First-principles data

[PBEsol] AgY2Sc [P4/mmm]: lowest optical phonon frequency at Γ (imaginary shown as negative) = 91.55 1/cm
[r²SCAN] LaZrCu₂Ga₂ [P6̄m2]: mean density of states in a window of roughly ±0.2 eV centred on EF = 0.917 states/eV per atom, orientationally averaged unscreened plasma frequency = 2.623 eV, ab-plane unscreened plasma frequency = 2.881 eV, mean ρ0 × λ over crystal directions = 18.38 10⁻¹⁶ Ω m², bulk resistivity × MFP, basal plane = 17.21 10⁻¹⁶ Ω m², ρ × λ parallel to the c axis = 21.25 10⁻¹⁶ Ω m²
[HSE06] BeZn₃SSe₃ [P3m1]: computed band gap Eg = 2.95 eV
[HSE06] Zn₂ScPd₂ [C2/m]: E_f = -0.76 eV atom⁻¹
[MACE-MPA-0 (machine-learned potential)] strontium gallate [P2₁]: volume per atom = 15.2 Å3/atom [measured: SrGa2O4 (P21/c): volume 14.42 Å³/atom (diffraction)]
[PBEsol] AlInSe₂ [P4/mmm]: mean density of states in a window of roughly ±0.4 eV centred on EF = 0.454 states/eV per atom, max. Γ phonon freq. (computed cell) = 171.6 1/cm, alloy formation enthalpy from the Fm3̄m parent compounds InSe and AlSe = 50.52 meV per atom
[MACE-MPA-0 (machine-learned potential)] Ni₂TaPO₇ [Cm] (remark: not the ground state): compression modulus = 117 GPa
[LDA] NbPt₆Ga [P4/mmm]: mean density of states in a window of roughly ±0.2 eV centred on EF = 0.336 states/eV per atom
[MACE-MPA-0 (machine-learned potential)] NbCoSi [P-62m]: elastic stiffness coefficient c44 = 171.5 GPa, VRH Poisson's ratio = 0.291, polycrystalline P-wave velocity = 6.991 km s⁻¹, isotropic aggregate VS = 3.795 km s⁻¹, elastic-constant Debye temperature TD = 530.3 K
[MS-B86bl] Zn₃Cd [Pm3̄m]: mean density of states in a window of roughly ±0.2 eV centred on EF = 0.319 states/eV per atom
[GAM] CuGaC₄N₄ [P4̄3m]: mean electronic dielectric constant ε∞ = 2.740, polarization-averaged long-wavelength refractive index = 1.655, ne − no = 0.000
[r²SCAN] CaAg₂SeTe [P3m1]: electron band mass = 0.14 m_e
[LAK] InAl5As4P2 [P3m1] (remark: doubtful: it includes the strain energy of another functional's geometry): E_f = -0.58 eV atom⁻¹
[DD-r2SCANH] Ca2AgO6I [R3], +3% uniaxial strain along [1-100]: computed lowest direct band-gap energy E_dir = 4.136 eV
[PBEsol] In₇Sn₂ [P3̄1m] (remark: doubtful): mean density of states in a window of roughly ±0.2 eV centred on EF = 0.452 states/eV per atom
[PET-OMat-S (machine-learned potential)] Y₃TeS₂ [P3̄m1]: E_f = -1.78 eV atom⁻¹